DFT-PBEsol run on tetragonal SrMg₂In [P4/mmm] (remark: without LO-TO splitting) finished: highest zone-center phonon = 216 cm-1
DFT-PBEsol run on cubic Pb₂ZnReO₆ [Fm-3m] finished: density of states within about 0.2 eV of the Fermi level = 0.393 states/eV per atom, largest spin moment on one atom = 0.003 μB
PET-OMAD-S (machine-learned potential) run on monoclinic ordered Ga₀.₅Al₀.₅Sb [Cm], [001] axis strained by +1.6%, remaining dimensions unchanged finished: energy relative to the unstrained cell = 1.840 meV/atom, uniaxial stress, positive in tension = 1.287 GPa
PBE+D3(BJ) run on moncheite (platinum ditelluride) finished: density = 10.35 g/cm³, mean distance to the nearest neighbour = 2.705 Å, lattice constant a = 4.052 Å, lattice constant c = 5.081 Å, mean distance from the Te site to its 3 nearest neighbours = 2.705 Å [measured: density = 9.8 g/cm³ (CdI2 type, single crystal, slightly Pt-deficient, trace S, hydrostatic weighing), a = 4.023, c = 5.22 Å (CdI2 type, single crystal)]
DFT-PBEsol run on cubic Fe₃AlH [Pm-3m], moments aligned ferromagnetically finished: volume = 10 Å³/atom
DFT-r2SCAN run on SrCaSn2O6 [P4/mmm] (remark: without LO-TO splitting) finished: highest zone-center phonon = 809 cm-1
PET-MAD-S 1.6 (machine-learned potential) run on TaMoTe₄, 2D form, biaxially strained in plane by +3% finished: energy relative to the unstrained cell = 18.44 meV/atom, mean in-plane stress, positive in tension = 2.528 N/m
PBE+D3(BJ) run on orthorhombic ordered Cd₀.₅Zn₀.₅BrI [Pmm2] finished: bulk modulus = 15 GPa
DFT-PBE run on paratellurite (tellurium dioxide), -1.2% [110] uniaxial strain finished: calculated smallest direct gap = 2.818 eV [measured: unstrained TeO2 (alpha-TeO2 (paratellurite), P41212): smallest direct gap = 3.79 eV (powder, diffuse reflectance spectroscopy)]
optB88-vdW run on MoReS2Se2 [P-6m2], +0.5% uniaxial strain along [1-100] finished: density of states within about 0.2 eV of the Fermi level = 0.403 states/eV per atom
rev-vdW-DF2 run on InGa3N3Sb [P3m1], -1% biaxial strain in the (0001) plane finished: lattice constant a = 3.171 Å, lattice constant c = 14.42 Å, density = 6.449 g/cm³, mean distance to the nearest neighbour = 2.079 Å, shortest distance from In to its first shell of neighbours = 2.245 Å, longest distance from In to its first shell of neighbours = 2.245 Å
PET-OMat-S (machine-learned potential) run on trigonal Ti₄Ta₂CN [P-3m1] finished: lowest optical phonon at the zone centre (negative if imaginary) = 19.43 cm⁻¹
EAM (force field) run on rhombohedral AgCuAl₃ [R3m] (remark: without LO-TO splitting) finished: highest zone-center phonon = 292 cm-1
DFT-HSE06 run on half-Heusler ScPtSb finished: calculated band gap = 1.0 eV
DFT-PBEsol run on orthorhombic ordered Mg₀.₆Cd₀.₄O [Immm], +3% isotropic strain within the (001) plane finished: hole mass (harmonic mean over directions) = 1.662 m_e, energy relative to the unstrained cell = 15.64 meV/atom, mean in-plane stress, positive in tension = 7.461 GPa
DFT-PBEsol run on orthorhombic Ag₂CuPb [Pmn2₁], lattice parameters set to Ag₂CuSn values finished: density of states within about 0.2 eV of the Fermi level = 0.265 states/eV per atom
PET-OMAD-S (machine-learned potential) run on tetragonal Pt₅InP [P4/mmm] finished: formation energy = -0.5 eV/atom
vdW-DF-cx run on SnSiO4 [C2] finished: electron effective mass = 0.68 m_e
DFT-PBEsol run on w-boron nitride finished: formation energy = -1.4 eV/atom [measured: formation enthalpy = -262 kJ/mol (w-BN (wurtzitic), 298 K, derived from measured w-BN to h-BN transformation enthalpy, differential scanning calorimetry)]
Buckingham (force field) run on anatase titanium dioxide [I4₁/amd], -1.5% isotropic strain within the (001) plane finished: energy relative to the unstrained cell = 7.016 meV/atom, mean in-plane stress, positive in tension = -6.692 GPa
DFT-PBEsol run on orthorhombic Fe₂Co₂PdNi₃ [Pmm2], +3% isotropic strain within the (001) plane finished: lattice constant a = 3.666 Å, lattice constant b = 3.676 Å, lattice constant c = 6.789 Å, density = 9.294 g/cm³, mean distance to the nearest neighbour = 2.463 Å, shortest distance from Pd to its first shell of neighbours = 2.538 Å
DFT-PBEsol run on PbNbCSn [P3m1] finished: volume = 21 Å³/atom
MACE-MPA-0 (machine-learned potential) run on cubic barium hafnium sulfide finished: volume = 25 Å³/atom
DFT-PBEsol run on tetragonal ordered Hf₀.₅Ti₀.₅O₂ [I-4m2], P = 5 GPa finished: lowest optical phonon at the zone centre (negative if imaginary) = -48.85 cm⁻¹, mean electronic relative permittivity = 5.405, long-wavelength refractive index (mean over directions) = 2.325, birefringence (extraordinary less ordinary index) = -0.148 [measured: Hf0.5Ti0.5O2 (orthorhombic, Pbcn): refractive index = 2.2 (film, at 550 nm, annealed, XPS Hf:Ti 0.38:0.62)]
DFT-PBEsol run on α-Sr₂VO₄, -1.5% isotropic strain within the (110) plane finished: density of states within about 0.2 eV of the Fermi level = 0.331 states/eV per atom, spin polarisation near the Fermi level = 82.29 %, largest spin moment on one atom = 0.581 μB, energy relative to the unstrained cell = 5.575 meV/atom, mean in-plane stress, positive in tension = -4.627 GPa
r2SCAN+D3(BJ) run on Ga2AlSbAs2 [P3m1] finished: volume = 25 Å³/atom
DFT-r2SCAN run on rhombohedral ordered LiTa₀.₅Nb₀.₅O₃ [R3], P = 4 GPa finished: lattice constant a = 5.080 Å, lattice constant c = 13.73 Å, density = 6.228 g/cm³, mean distance to the nearest neighbour = 1.913 Å
DFT (LDA) run on orthorhombic ordered Hg₀.₄Zn₀.₆Se₀.₂Te₀.₈ [Imm2], -3% isotropic strain within the (001) plane finished: longest distance from Zn to its first shell of neighbours = 2.590 Å, strain normal to the (001) plane = 3.882 %
PBE0@PBE run on tetragonal SrAl₂SnO₆ [I-42m] finished: calculated band gap = 3.1 eV
DFT-PBEsol run on monoclinic ordered Mg₀.₅Zn₀.₅SiO₃ [Cm] finished: volume = 10 Å³/atom
rigid-ion Morse (force field) run on SnSi3O8 [P3], +3% biaxial strain in the (0001) plane, other dimensions held finished: energy relative to the unstrained cell = 14.90 meV/atom, mean in-plane stress, positive in tension = 3.999 GPa
DFT-r2SCAN run on TlScS2 [P63/mmc], -1% biaxial strain in the (0001) plane finished: mean electronic relative permittivity = 8.388, long-wavelength refractive index (mean over directions) = 2.896